First-principles data

MgZn12 [I4/mmm]
functional: r²SCAN
frequency shift per unit pressure of the highest Gamma-point phonon: 6.19 cm⁻¹ per GPa
Gruneisen parameter of the highest-frequency Gamma-point phonon: 1.96
pressure slope dν/dP of the highest-wavenumber Raman band: 5.19 cm⁻¹ per GPa
smallest zone-centre mode Grüneisen parameter γi (ω > 50 cm⁻¹): 1.43
bulk modulus B under hydrostatic conditions: 84 GPa
highest Γ-point phonon frequency without LO–TO splitting: 264 cm⁻¹

CaCu2Cd3 [P6/mmm, No. 191]
functional: r²SCAN
frequency shift per unit pressure of the highest Gamma-point phonon: 6.44 cm⁻¹ per GPa
Gruneisen parameter of the highest-frequency Gamma-point phonon: 2.10
pressure slope dν/dP of the highest-wavenumber Raman band: 3.53 cm⁻¹ per GPa
smallest zone-centre mode Grüneisen parameter γi (ω > 50 cm⁻¹): 1.29
bulk modulus B under hydrostatic conditions: 68 GPa

NaRhIrAs2 [I-4m2, No. 119]
functional: r²SCAN
frequency shift per unit pressure of the highest Gamma-point phonon: 3.34 cm⁻¹ per GPa
Gruneisen parameter of the highest-frequency Gamma-point phonon: 0.62
pressure slope dν/dP of the highest-wavenumber Raman band: 3.34 cm⁻¹ per GPa
smallest zone-centre mode Grüneisen parameter γi (ω > 50 cm⁻¹): 0.02
bulk modulus B under hydrostatic conditions: 47 GPa
highest Γ-point phonon frequency without LO–TO splitting: 253 cm⁻¹

scheelite-type PbWO4
functional: r²SCAN
frequency shift per unit pressure of the highest Gamma-point phonon: 2.36 cm⁻¹ per GPa
Gruneisen parameter of the highest-frequency Gamma-point phonon: 0.19
pressure slope dν/dP of the highest-wavenumber Raman band: 1.70 cm⁻¹ per GPa
smallest zone-centre mode Grüneisen parameter γi (ω > 50 cm⁻¹): -0.52
bulk modulus B under hydrostatic conditions: 75 GPa
highest Γ-point phonon frequency without LO–TO splitting: 918 cm⁻¹
experimental value: highest zone-centre phonon 906 cm⁻¹ (scheelite, 300 K, Raman scattering)

LiZr2S4 [Fd-3m, No. 227]
functional: r²SCAN
frequency shift per unit pressure of the highest Gamma-point phonon: 17.45 cm⁻¹ per GPa
Gruneisen parameter of the highest-frequency Gamma-point phonon: 2.91
pressure slope dν/dP of the highest-wavenumber Raman band: 17.45 cm⁻¹ per GPa
smallest zone-centre mode Grüneisen parameter γi (ω > 50 cm⁻¹): -0.22
bulk modulus B under hydrostatic conditions: 61 GPa
highest Γ-point phonon frequency without LO–TO splitting: 364 cm⁻¹

Na3TaO4 [P2/c, No. 13]
functional: r²SCAN
frequency shift per unit pressure of the highest Gamma-point phonon: 3.47 cm⁻¹ per GPa
Gruneisen parameter of the highest-frequency Gamma-point phonon: 0.36
pressure slope dν/dP of the highest-wavenumber Raman band: 3.47 cm⁻¹ per GPa
smallest zone-centre mode Grüneisen parameter γi (ω > 50 cm⁻¹): 0.36
bulk modulus B under hydrostatic conditions: 79 GPa
highest Γ-point phonon frequency without LO–TO splitting: 750 cm⁻¹

CaCu5 [P6/mmm, No. 191]
functional: r²SCAN
frequency shift per unit pressure of the highest Gamma-point phonon: 5.06 cm⁻¹ per GPa
Gruneisen parameter of the highest-frequency Gamma-point phonon: 1.98
pressure slope dν/dP of the highest-wavenumber Raman band: 2.60 cm⁻¹ per GPa
smallest zone-centre mode Grüneisen parameter γi (ω > 50 cm⁻¹): -0.21
bulk modulus B under hydrostatic conditions: 103 GPa

YB6 [Pm-3m, No. 221]
functional: r²SCAN
frequency shift per unit pressure of the highest Gamma-point phonon: 10.33 cm⁻¹ per GPa
Gruneisen parameter of the highest-frequency Gamma-point phonon: 1.37
pressure slope dν/dP of the highest-wavenumber Raman band: 10.33 cm⁻¹ per GPa
smallest zone-centre mode Grüneisen parameter γi (ω > 50 cm⁻¹): 0.02
bulk modulus B under hydrostatic conditions: 179 GPa

NaSr2AuO4 [P4/mmm, No. 123]
functional: r²SCAN
frequency shift per unit pressure of the highest Gamma-point phonon: 5.95 cm⁻¹ per GPa
Gruneisen parameter of the highest-frequency Gamma-point phonon: 0.81
pressure slope dν/dP of the highest-wavenumber Raman band: 5.95 cm⁻¹ per GPa
smallest zone-centre mode Grüneisen parameter γi (ω > 50 cm⁻¹): -3.16
bulk modulus B under hydrostatic conditions: 89 GPa
highest Γ-point phonon frequency without LO–TO splitting: 655 cm⁻¹

ferroelectric LiTaO3
functional: r²SCAN
frequency shift per unit pressure of the highest Gamma-point phonon: 3.15 cm⁻¹ per GPa
Gruneisen parameter of the highest-frequency Gamma-point phonon: 0.46
pressure slope dν/dP of the highest-wavenumber Raman band: 4.25 cm⁻¹ per GPa
smallest zone-centre mode Grüneisen parameter γi (ω > 50 cm⁻¹): 0.46
bulk modulus B under hydrostatic conditions: 133 GPa

NaNbTeS [R3m, No. 160]
functional: r²SCAN
frequency shift per unit pressure of the highest Gamma-point phonon: 5.49 cm⁻¹ per GPa
Gruneisen parameter of the highest-frequency Gamma-point phonon: 0.93
pressure slope dν/dP of the highest-wavenumber Raman band: 5.49 cm⁻¹ per GPa
smallest zone-centre mode Grüneisen parameter γi (ω > 50 cm⁻¹): 0.74
bulk modulus B under hydrostatic conditions: 61 GPa
highest Γ-point phonon frequency without LO–TO splitting: 359 cm⁻¹

half-Heusler TaFeSb [F-43m]
functional: r²SCAN
frequency shift per unit pressure of the highest Gamma-point phonon: 2.62 cm⁻¹ per GPa
Gruneisen parameter of the highest-frequency Gamma-point phonon: 1.80
pressure slope dν/dP of the highest-wavenumber Raman band: 2.62 cm⁻¹ per GPa
smallest zone-centre mode Grüneisen parameter γi (ω > 50 cm⁻¹): 1.80
bulk modulus B under hydrostatic conditions: 190 GPa
highest Γ-point phonon frequency without LO–TO splitting: 276 cm⁻¹